{"compound": "Cu2SnSiAs4", "space_group": "I-42m", "method": "DFT-PBEsol", "volume [Å³ per atom]": 21.7}
{"compound": "rhombohedral calcium carbonate", "space_group": "R32", "method": "MS-PBEl", "volume [Å³ per atom]": 13.1, "observed": "CaCO3 (R-3c): volume = 12.20 Å³/atom (diffraction)"}
{"compound": "tetragonal CdCu2SiSe4", "space_group": "I-42m", "method": "LC-ωPBE", "volume [Å³ per atom]": 21.8}
{"compound": "orthorhombic W4TaTi", "space_group": "Cmmm", "method": "EAM (force field)", "volume [Å³ per atom]": 16.4}
{"compound": "V2AlC MAX phase", "space_group": "P63/mmc", "system": "+4.5% uniaxial strain along [1-100]", "method": "optB88-vdW", "volume [Å³ per atom]": 12.3}
{"compound": "H3F2", "space_group": "P1", "system": "at 4.5 GPa", "method": "vdW-DF-cx", "volume [Å³ per atom]": 8.0}
{"compound": "orthorhombic ordered Ta0.5Nb0.5SbO5", "space_group": "Amm2", "method": "HISS", "volume [Å³ per atom]": 16.6}
{"compound": "Hf4NiAl", "space_group": "I422", "method": "AM05", "volume [Å³ per atom]": 18.4}
{"compound": "cubic SnNi4Zr", "space_group": "F-43m", "method": "r2SCAN+rVV10", "volume [Å³ per atom]": 13.4}
{"compound": "tetragonal Zn2PtBaGe", "space_group": "I4mm", "method": "r2SCAN+SOC", "volume [Å³ per atom]": 21.1}
{"compound": "CuSiAsO", "space_group": "R3m", "method": "SevenNet-0 (machine-learned potential)", "volume [Å³ per atom]": 16.5}
{"compound": "cubic aurous sulfide", "space_group": "Pn-3m", "system": "at 4 GPa", "method": "PET-OMAD-S+D3(BJ) (machine-learned potential)", "volume [Å³ per atom]": 22.2, "observed": "Au2S (Pn-3m) at ambient pressure: volume = 21.09 Å³/atom (diffraction)"}
{"compound": "tetragonal ordered Rb2S0.5Se0.5", "space_group": "P4/mmm", "method": "DFT-PBEsol", "volume [Å³ per atom]": 39.8}
{"compound": "orthorhombic ordered Zr0.5Ti1.5N", "space_group": "Imma", "system": "at 8 GPa", "method": "r2SCAN+D3(BJ)", "volume [Å³ per atom]": 12.6}
{"compound": "cubic GaPt7", "space_group": "Fm-3m", "method": "DFT-r2SCAN", "volume [Å³ per atom]": 15.1}
{"compound": "scheelite lutetium orthovanadate", "system": "at 5 GPa", "method": "DFT (LDA)", "volume [Å³ per atom]": 10.6, "observed": "LuVO4 (I41/amd) at ambient pressure: volume = 12.80 Å³/atom (298 K, diffraction)"}
{"compound": "monoclinic BeSiBiSb", "space_group": "Cc", "method": "r2SCAN+SOC", "volume [Å³ per atom]": 25.9}
{"compound": "LaScPt2Ge2", "space_group": "P-3m1", "method": "DFT-HSE06", "volume [Å³ per atom]": 19.8}
{"compound": "rhombohedral Al4GaN2As3", "space_group": "R3m", "system": "-0.75% biaxial strain in the (0001) plane", "method": "DFT-PBEsol", "volume [Å³ per atom]": 17.2}
{"compound": "monoclinic LuY3B4", "space_group": "Cm", "system": "-1.6% biaxial strain in the (001) plane", "method": "DFT-r2SCAN", "volume [Å³ per atom]": 17.6}
{"compound": "Cd3Hg5S6Se2", "space_group": "P3m1", "method": "Stillinger-Weber (force field)", "volume [Å³ per atom]": 25.7}
{"compound": "AgZr6Al", "space_group": "P4/mmm", "method": "DFT-HSE06", "volume [Å³ per atom]": 21.1}
{"compound": "hexagonal AlRbSi", "space_group": "P63/mmc", "method": "DFT-PBEsol", "volume [Å³ per atom]": 29.7}
{"compound": "monoclinic ordered In0.75Al0.25Sb", "space_group": "Pm", "method": "optB88-vdW", "volume [Å³ per atom]": 35.2}
{"compound": "orthorhombic ZnCoLu", "space_group": "Imma", "method": "DFT-PBEsol", "volume [Å³ per atom]": 15.3}
{"compound": "orthorhombic ScLuS2BrCl", "space_group": "Pmm2", "method": "optB88-vdW", "volume [Å³ per atom]": 25.3}
{"compound": "orthorhombic ordered Hf0.5Zr0.5AuAl", "space_group": "Amm2", "method": "DFT-r2SCAN", "volume [Å³ per atom]": 18.5}
{"compound": "orthorhombic yttrium dicarbide", "space_group": "Fmmm", "method": "optPBE-vdW", "volume [Å³ per atom]": 14.1, "observed": "YC2 (I4/mmm): volume = 13.95 Å³/atom (diffraction)"}
{"compound": "tetragonal Al2Pd2VTa", "space_group": "P-4m2", "method": "MACE-MPA-0 (machine-learned potential)", "volume [Å³ per atom]": 17.7}
{"compound": "tetragonal AlZn2AgO4", "space_group": "I-42m", "method": "DFT-r2SCAN", "volume [Å³ per atom]": 12.1}
{"compound": "orthorhombic AsPO4", "space_group": "Cmcm", "method": "MACE-MPA-0 (machine-learned potential)", "remark": "doubtful: it relaxed to a cell whose proportions differ from the given one's by over 8%", "volume [Å³ per atom]": 16.5, "observed": "AsPO4 (Pnma): volume = 12.71 Å³/atom (diffraction)"}
{"compound": "orthorhombic Ca4AsPF2", "space_group": "Pmm2", "method": "SevenNet-l3i5 (machine-learned potential)", "volume [Å³ per atom]": 22.6}